First-principles data

crystal & space group & case & observed & method & remark & result \\
\hline
NiFe & C2/m & - & NiFe (P4/mmm): volume 11.49 Å³/atom (diffraction) & SevenNet-0 (machine-learned potential) & - & volume 11.1 Å³/atom \\
NaTaO₃ & R3c, no. 161 & - & NaTaO3 (perovskite, Pnma): band gap 4.0 eV (approximate) & DFT-HSE06 & - & calculated band gap 4.07 eV \\
FeSi2 & Fm-3m & (111) surface, 15.6 Å film & FeSi2 (Cmce): work function 4.7 eV (film, ultraviolet photoelectron spectroscopy) & RPBE & - & work function 4.84 eV \\
α-Ge₃N₄ & - & neutral germanium monovacancy (VGe) (site 1 of 2), 28-atom host supercell & - & DFT (LDA) & - & calculated widest gap near the Fermi level 1.278 eV; calculated gap between filled and empty levels 0.000 eV \\
TiSiN₂O & Cc, no. 9 & - & - & GW (G₀W₀@PBE) & - & calculated band gap 4.34 eV \\
(001)-oriented CrF₂ surface & P2₁/c, no. 14 & thickness t = 7.1 Å & - & DFT-PBEsol & - & mean distance to the nearest neighbour 1.965 Å; distance between the film's outermost nuclei 6.468 Å; shortest distance between two atoms 1.942 Å \\
(001)-oriented TiO₂ surface & Pnma, no. 62 & thickness t = 4.5 Å & TiO2 (rutile, P42/mnm): mean surface energy 2.2 J/m² (surface enthalpy) & DFT-PBE & doubtful: it includes the strain energy of another functional's geometry & surface energy 0.65 J/m2 \\
(110)-oriented Mg₂ZnPd surface & Fm3̄m, no. 225 & thickness t = 9.1 Å & - & DFT-r2SCAN & - & work function 3.88 eV \\
La₄O₂Se₃S & Pmc2₁, no. 26 & - & - & SevenNet-l3i5 (machine-learned potential) & - & formation energy -2.61 eV/atom \\
(110)-oriented NbP surface & I4₁md, no. 109 & thickness t = 7.1 Å & - & DFT-PBEsol & doubtful: it includes the strain energy of another functional's geometry & surface energy 2.50 J/m2 \\
Cs₂SnI₆ & Fm3̄m, no. 225 & substitutional titanium on the tin site (TiSn), 1/4 substitution & - & rSCAN & doubtful: it includes the strain energy of another functional's geometry & substitution energy -2.32 eV \\
CsFe2As2 & I4/mmm & (101) surface, 7.2 Å film & - & PW91 & doubtful: it includes the strain energy of another functional's geometry & surface energy 0.67 J/m2 \\
TiSiC₂ & P3m1, no. 156 & neutral antisite carbon on the silicon sublattice (CSi) (site 2 of 2), 32-atom supercell, elemental reference states & - & PET-OMAD-S (machine-learned potential) & - & formation energy 4.31 eV \\
ordered In₀.₄Al₀.₆N & R3̄m, no. 166 & neutral nitrogen monovacancy (VN) (site 3 of 3), 40-atom host supercell & - & DFT-PBE & - & calculated widest gap near the Fermi level 0.924 eV; calculated gap between filled and empty levels 0.000 eV \\
ordered SrSe₀.₂₅S₀.₇₅ & Pm3̄m, no. 221 & - & - & DFT (LDA) & - & static dielectric constant 11.6 \\
In2AlGaSb3As & P1 & Si substituting for In (next to 1 As and 3 Sb), 1 in 8 & - & DFT-r2SCAN & doubtful & substitution energy 1.41 eV \\
TiFeI₆ & R3, no. 146 & - & - & DFT (LDA) & - & largest spin moment on one atom 3.334 μB \\
RuRhAgAl & F4̄3m, no. 216 & - & - & DFT-r2SCAN & - & density of states within about 0.2 eV of the Fermi level 1.138 states/eV per atom; mean Fermi velocity 3.048 10⁵ m/s \\
Nb2Se3 & P21/m & (010) surface, 3.4 Å film & - & DFT-r2SCAN & doubtful: it includes the strain energy of another functional's geometry & surface energy 0.65 J/m2 \\
(100)-oriented ordered Mg₀.₈Zn₀.₂O surface & C2/m, no. 12 & thickness t = 8.6 Å & - & DFT-r2SCAN & - & calculated smallest direct gap 0.465 eV \\
InGaAl₂O₆ & Cm, no. 8 & - & - & DFT (LDA) & - & density 5.495 g/cm³; mean distance to the nearest neighbour 1.869 Å; lattice constant a 11.37 Å; lattice constant b 2.985 Å; lattice constant c 6.177 Å; β of the conventional cell 105.2 ° \\
GaAl4As5 & Cm & (010) surface, 8.0 Å film & - & optB88-vdW & - & electron affinity 4.21 eV \\
(001)-oriented PtCo₂Si₆ surface & Immm, no. 71 & thickness t = 5.8 Å & - & vdW-DF-cx & doubtful: it includes the strain energy of another functional's geometry & surface energy 2.08 J/m2 \\
TaNb₃P₂N₂ & Pm, no. 6 & - & - & revTPSS & doubtful: it includes the strain energy of another functional's geometry & formation energy -0.99 eV/atom \\
HfZrSi2O8 & I-4m2 & neutral H interstitial, 36-atom cell, from the pure elements & - & PET-OMat-S (machine-learned potential) & - & formation energy 0.92 eV \\
ordered Ga₀.₆Al₀.₄As & Cm, no. 8 & substitutional silicon on the arsenic site (SiAs) (site 4 of 5), 1/15 substitution & - & DFT-PBE & - & substitution energy 1.53 eV \\
Pt₂SSe₂Te & P3m1, no. 156 & substitutional phosphorus on the sulfur site (PS), 1/4 substitution & - & r2SCAN+rVV10 & doubtful: it includes the strain energy of another functional's geometry & substitution energy 0.16 eV \\
Ca₁₀ZnCdO₁₂ & C2/m, no. 12 & - & - & DFT-PBE & - & mean electron effective mass 0.42 m_e \\
TiNiSi2 & Pmn21 & (100) surface, 5.7 Å film & - & PET-OMat-S (machine-learned potential) & - & surface energy 1.40 J/m2 \\
BaSb₂O₆ & P3̄1m, no. 162 & substitutional calcium on the barium site (CaBa), 1/6 substitution & - & DFT-PBE & - & substitution energy 0.71 eV \\
TaVN2 & Amm2 & - & - & DFT-r2SCAN & - & density of states within about 0.4 eV of the Fermi level 0.119 states/eV per atom \\
ordered Hf₀.₇₅Ti₀.₂₅O₂ & C222, no. 21 & - & - & DFT-PBEsol & - & density 7.480 g/cm³; mean distance to the nearest neighbour 1.999 Å; lattice constant a 5.541 Å; lattice constant b 10.28 Å; lattice constant c 5.547 Å; mean distance from Ti to its 6 nearest neighbours 1.977 Å \\